- CrMoO6, sheet, -1% biaxial strain in its plane: LDA (remark: doubtful) ionization energy 8.66 eV
- Bi2SSeTe, sheet, +1.5% in-plane biaxial strain: r2SCAN (remark: without LO-TO splitting) top optical phonon 219 cm-1
- Ca2TiRuO6 (space group I4/m): r2SCAN energy of formation -2.73 eV/atom
- LiCuSi (space group P-62m): PBEsol density of states within about 0.2 eV of the Fermi level 0.327 states/eV per atom, shear modulus (Hill average) 36.36 GPa, Young's modulus (Hill average) 95.65 GPa, elastic constant C11 148.2 GPa, elastic constant C12 87.04 GPa, elastic constant C13 47.71 GPa
- NbAg (space group P4/mmm, No. 123): r2SCAN volume 17.3 Å³/atom
- Ba2Zr2Ti3O12 (space group R-3, No. 148), uniaxial strain ∥ [11-20]: +3%: PBEsol lattice constant c 28.15 Å, density 5.454 g/cm³, mean distance to the nearest neighbour 1.999 Å, shortest distance from O to its first shell of neighbours 1.855 Å, longest distance from O to its first shell of neighbours 2.221 Å, mean transverse strain -0.933 %
- HgMg2S2Se (space group P3m1): LDA hole mass (harmonic mean over directions) 0.262 m_e, shear modulus (Hill average) 16.59 GPa, Young's modulus (Hill average) 45.29 GPa, elastic constant C11 87.31 GPa, elastic constant C12 46.88 GPa
- VFe (space group Pm-3m, No. 221): vdW-DF-cx net moment 0.36 μB/atom; vs experiment: saturation moment per atom 0.41 μB (saturation magnetisation)